First-principles data

HSEsol predicts that a gold substitutional on indium in InNb$_{3}$ in Pm-3n, no. 223 (dopant: Au, 25%) has a density of states within about 0.4 eV of the Fermi level of 0.967 states/eV per atom.
HSE06 hybrid DFT gives a gallium substitutional on niobium in Cr3Si-type PtNb$_{3}$ (1 in every 24 substituted) a density of states within about 0.4 eV of the Fermi level of 0.714 states/eV per atom.
rVV10 predicts that a neutral hafnium-site vacancy in ZrHfSe$_{3}$Te in P-3m1, no. 164 (vs. pure elements, 36 atoms/cell) has a formation energy of 6.51 eV.
r2SCAN meta-GGA predicts that a niobium substitutional on germanium in pyrite-type GeN$_{2}$ (1 in every 16 substituted) has a theoretical widest gap near the Fermi level of 0.814 eV and a theoretical gap between filled and empty levels of 0.706 eV.
HISS predicts that an In$_{5}$Ag$_{4}$(100) slab in C2/m, no. 12 (t$_{film}$ = 15.0 Å) (remark: doubtful: it includes the strain energy of another functional's geometry) has a surface energy of 0.61 J/m².
r2SCAN meta-GGA gives Ag$_{2}$Ca$_{3}$Ge$_{4}$ in C2/m, no. 12 a formation energy of -0.50 eV per atom.
rMS-RPBEl predicts that TaZn3 in P-6m2 has a density of states within about 0.4 eV of the Fermi level of 0.509 states/eV per atom.
GGA-PBEsol gives a neutral indium antisite on the aluminum site (site 1 of 3) in ordered In$_{0.25}$Al$_{0.75}$N in P2$_{1}$, no. 4 (vs. pure elements, 32 atoms/cell) a formation energy of 3.13 eV.
GGA-PBEsol gives a ruthenium substitutional on antimony in chalcostibite CuSbS$_{2}$ (1 in every 8 substituted) a theoretical gap between filled and empty levels of 0.000 eV.
GGA-PBEsol gives a thin film exposing the (10-10) face of In$_{5}$NiY$_{3}$ (film thickness ~13 Å, plane indexed on the ordered lattice, Ga replacing the outermost In atoms) a mean distance to the nearest neighbour of 2.813 Å, a height between the outermost atoms of 10.89 Å and a distance from a replaced site to the nearest atom of the rest of the film of 2.833 Å.
TM gives a germanium substitutional on tin in SnTa$_{3}$ in Pm-3n, no. 223 (1 in every 8 substituted) (remark: doubtful: it includes the strain energy of another functional's geometry) a substitution energy of -0.26 eV.
r2SCAN meta-GGA gives CoPt8 in I4/mmm a bulk modulus of 259 GPa.
HSE06 hybrid DFT predicts that a phosphorus substitutional on selenium (5-fold site) in BaSe$_{3}$ in Cmcm, no. 63 (1 in every 24 substituted) has a theoretical widest gap near the Fermi level of 1.014 eV, a theoretical gap between filled and empty levels of 1.014 eV, a net spin moment of the cell of 1 μB and a largest spin moment on one atom of 0.290 μB. In experiments on undoped BaSe3 (P-421m), the band gap is 1.6 eV (powder, optical absorption edge).
r2SCAN meta-GGA predicts that FePdCo$_{3}$ in Cmcm, no. 63 (remark: doubtful: it includes the strain energy of another functional's geometry) has a formation energy of 0.03 eV per atom.
HSE12 predicts that an isolated sheet of SnZrTe$_{4}$ in Cmc2$_{1}$, no. 36 (1L) has an electron affinity of 3.71 eV.
HSE06 hybrid DFT predicts that a Sn$_{4}$Ni$_{2}$Co(110) slab in C2/m, no. 12 (t$_{film}$ = 11.3 Å) has a theoretical band gap of 0.00 eV.
r2SCAN+SOC predicts that Zn$_{3}$AuSc$_{4}$ in P4/mmm, no. 123 has a density of states within about 0.4 eV of the Fermi level of 0.651 states/eV per atom.
r2SCAN meta-GGA predicts that NiV$_{2}$Ta in Ama2, no. 40 has a mean distance from V to its 14 nearest neighbours of 2.782 Å.
GGA-PBEsol gives a Nb$_{2}$TaSc$_{3}$C$_{6}$(010) slab in C2/m, no. 12 (t$_{film}$ = 14.3 Å) a work function of 3.76 eV.
r2SCAN+D3(BJ) gives a Sn$_{2}$ZnPdSr(100) slab in P4/nmm, no. 129 (t$_{film}$ = 9.1 Å) a work function of 3.95 eV.
GGA-PBEsol gives a selenium substitutional on cadmium in In$_{2}$CdO$_{4}$ in I4$_{1}$/amd, no. 141 (1 in every 4 substituted) a theoretical widest gap near the Fermi level of 1.006 eV and a theoretical gap between filled and empty levels of 0.000 eV.
PBEsol+DMFT predicts that an AlCoIrMn(110) slab in F-43m, no. 216 (t$_{film}$ = 6.2 Å) has a theoretical band gap of 0.00 eV.
DFT-LDA predicts that an arsenic substitutional on nitrogen in SbN$_{2}$F$_{5}$ in Immm, no. 71 (1 in every 8 substituted) (remark: doubtful: it includes the strain energy of another functional's geometry) has a substitution energy of 3.01 eV.
MACE-MPA-0 (machine-learned potential) gives Fe6AlGaB in P-6 a volume of 11.4 Å³ per atom.